Simulation summary

LDA predicts that CaHfAu10 (P6/mmm) has a density of states within about 0.4 eV of the Fermi level of 0.473 states/eV per atom.

SCAN gives RuRhAl2 (P2/m) a density of states within about 0.4 eV of the Fermi level of 0.327 states/eV per atom.

PBE+D3(BJ) predicts that Hf3Ta2Se8Te2 (P3m1) (at 0.5 GPa) has a density of states within about 0.4 eV of the Fermi level of 0.383 states/eV per atom.

optB88-vdW predicts that ZnMnTe2 (Pmmm) (+2.25% biaxial strain in the (010) plane) has a density of states within about 0.4 eV of the Fermi level of 0.251 states/eV per atom, a largest spin moment on one atom of 4.178 μB, an energy relative to the unstrained cell of 7.688 meV/atom and a mean in-plane stress, positive in tension of 2.158 GPa.

r2SCAN gives Nb2TiWO8 (Cm) (at 6 GPa) (remark: doubtful: the cells may differ in a second way, such as a distortion that only some of them made, so their differences needn't come from the stated change) a density of states within about 0.4 eV of the Fermi level of 0.285 states/eV per atom.

PBE predicts that WGe2SiO8 (Imm2) (at 4 GPa) has a density of states within about 0.4 eV of the Fermi level of 0.217 states/eV per atom.

r2SCAN predicts that SrRuO3 (P4/mmm) has a density of states within about 0.4 eV of the Fermi level of 0.414 states/eV per atom and a largest spin moment on one atom of 1.349 μB. Experimentally, SrRuO3 (Pnma) has an ordered moment of 1.4 μB (for Ru, neutron powder diffraction).

PBE predicts that FePt3 (P4/mmm) (+2.25% biaxial strain in the (001) plane, other dimensions held) has a density of states within about 0.4 eV of the Fermi level of 0.987 states/eV per atom and a largest spin moment on one atom of 3.310 μB. As measured, unstrained FePt3 (Pm-3m) has an ordered moment of 3.3 μB (for Fe, neutron diffraction).

PBEsol gives CaZrC4 (P-1) a density of states within about 0.4 eV of the Fermi level of 0.229 states/eV per atom.

PBEsol predicts that GaIn2As3 (Cmcm) (at 4 GPa) has a density of states within about 0.4 eV of the Fermi level of 0.434 states/eV per atom.

r2SCAN gives MoWO5 (Pmc21) a density of states within about 0.4 eV of the Fermi level of 0.337 states/eV per atom.

PBE gives Ga3O4 (Fd-3m) a density of states within about 0.4 eV of the Fermi level of 0.204 states/eV per atom.